Calculated properties

* CsTlCdBr4 in P21/m: r2SCAN with spin–orbit coupling bandgap (r2SCAN, SOC included) 3.54 eV
* double perovskite Ca<sub>2</sub>FeReO<sub>6</sub>: r2SCAN+U band gap pressure coefficient -14.6 meV/GPa, calculated band gap volume deformation potential 2.12 eV, calculated derivative of the smallest direct gap with respect to ln V 1.24 eV, logarithmic volume derivative of the magnetic moment -0.11, incompressibility K 146 GPa; vs lab value: bulk modulus 189 GPa (powder, 295 K, synchrotron XRD in a diamond anvil cell to about 30 GPa)
* Sr<sub>2</sub>CrHfO<sub>6</sub> in I4/m: r2SCAN+U mean atomic volume 12.4 Å3/atom
* BaAuAs<sub>2</sub> in Cmcm: r2SCAN+rVV10 reflectivity (450 nm) 36 %, reflectivity (550 nm) 36 %, reflectivity (633 nm) 40 %, reflectivity (650 nm) 42 %
* Mg<sub>5</sub>GaSn<sub>6</sub> in Cmmm: r²SCAN hyperbolic spectral bandwidth Δ(ħω) 0.00 eV, avg. Im ε<sub>inter</sub> for λ from 800 to 2500 nm 51
* YAg<sub>3</sub>In<sub>2</sub> in C2/m: r²SCAN electronic DOS at the Fermi energy 0.39 per eV per atom
* Na<sub>7</sub>In<sub>3</sub>Se<sub>8</sub> in P-1: r2SCAN+rVV10 stiffness matrix element C<sub>45</sub> -2.2 GPa, stiffness matrix element C<sub>46</sub> -3.2 GPa, stiffness matrix element C<sub>56</sub> -2.7 GPa
* InSb3S6 in P21/m: r2SCAN+rVV10 mean In Bader volume 18.3 Å^3, mean Sb Bader volume 23.3 Å^3, mean S Bader volume 29.5 Å^3